In3AlP4 [P3m1, No. 156] by PBEsol+D3 -> calculated direct band gap 1.193 eV; vs observed: In3AlP4 (alloy, P63mc): band gap = 2.05 eV (nanostructure, 300 K, cathodoluminescence)
InGaAsBi [R3m, No. 160] by PET-OMat-S (machine-learned potential) -> bulk modulus B 41 GPa
AgCuAl(11-20) surface [P3m1, No. 156], 4.2 Å film by PBEsol -> mean density of states in a window of roughly ±0.2 eV centred on E_F 0.544 states/eV per atom
Cd3S2Se(010) surface [Imm2, No. 44], 12.6 Å film by r2SCAN -> ionization energy 6.04 eV
In(001) surface [I4/mmm, No. 139], 6.7 Å film by vdW-DF-cx (remark: doubtful: it includes the strain energy of another functional's geometry) -> surface energy γ 0.56 J m⁻²; vs observed: In (I4/mmm): mean surface energy = 0.674 J/m² (high temperature, near melting point)
Al5P2As3(010) surface [Cm, No. 8], 4.0 Å film by PBE -> ionization energy 5.74 eV
GeSi14C [P3m1, No. 156], neutral point defect Vac_Si (site 6 of 14), 48-atom cell, from the pure elements by LDA (remark: doubtful: it includes the strain energy of another functional's geometry) -> formation enthalpy 3.56 eV
CrSBr [Pmmn, No. 59], sheet, 2 layers by HSE03 -> maximum site-projected spin moment 3.097 μB
Ni2Cu3(001) surface [Immm, No. 71], 18.6 Å film by optB88-vdW (remark: doubtful) -> mean density of states in a window of roughly ±0.2 eV centred on E_F 0.772 states/eV per atom
rock-salt HfC [Fm-3m], (110) surface, 9.7 Å film by LDA -> mean nearest-neighbor separation 2.201 Å, film thickness measured between the outermost atomic centers 7.943 Å, shortest interatomic distance 2.148 Å
WSeTe [P-6m2, No. 187], neutral point defect Se_Te, 24-atom cell, from the pure elements by rev-vdW-DF2 -> formation enthalpy -0.82 eV
WVS4 [P-6m2, No. 187], neutral point defect Va_S (next to 3 W), 24-atom cell, from the pure elements by PBE+D3(BJ) -> formation enthalpy 3.44 eV
greenockite (CdS) by MACE-MPA-0 (machine-learned potential) -> V/N 26.3 Å³ per atom; vs observed: volume = 25.12 Å³/atom (diffraction)
ThNi2Ge2 [I4/mmm, No. 139], under +0.75% of biaxial strain in the (001) plane (on the ordered crystal's own axes) by PBEsol -> mean density of states in a window of roughly ±0.4 eV centred on E_F 0.666 states/eV per atom
alumotantite (AlTaO4) by PBE -> calculated direct band gap 3.358 eV
H5As3O10 [P-1, No. 2], sheet, 1 layer by rev-vdW-DF2 -> cleavage energy 0.55 J m⁻²